mBEEF predicts that CuFr2Br5 (P4/mmm, No. 123) has an energy of formation of -1.2 eV per atom.
MACE-MPA-0 (machine-learned potential) gives ScPd2Te3 (P-3m1, No. 164) a lowest optical phonon at the zone centre (negative if imaginary) of -49.76 cm⁻¹.
LDA predicts that TaPt4Se8Te2 (P3m1) (remark: doubtful: it includes the strain energy of another functional's geometry) has an energy of formation of -0.4 eV per atom.
PET-OMat-S (machine-learned potential) gives NiPd2WGe2 (P-4m2, No. 115) an energy of formation of -0.1 eV per atom.
PBEsol+DMFT gives Ni2SSe (I-4m2, No. 119) a largest lasting moment of a d shell in the paramagnet of 0.272 μB, a largest instantaneous moment of a d shell of 1.026 μB and a mass enhancement of the quasiparticles of 1.707.
rVV10 predicts that C10H2CuF12O4 (P-1) (at 3 GPa) has a volume of 10 Å³ per atom. In experiments on C10H2CuF12O4 (P-1) at ambient pressure, the volume is 12.02 Å³/atom (100 K, diffraction).
PET-OMAD-S (machine-learned potential) predicts that shcherbinaite (vanadium pentoxide) (+1.5% shear strain between [010] and [001]) has an energy relative to the unstrained cell of 0.277 meV/atom and a shear stress of 0.435 GPa.
rVV10 gives SnCdSSe (Pmm2, No. 25) a density of states within about 0.2 eV of the Fermi level of 0.236 states/eV per atom.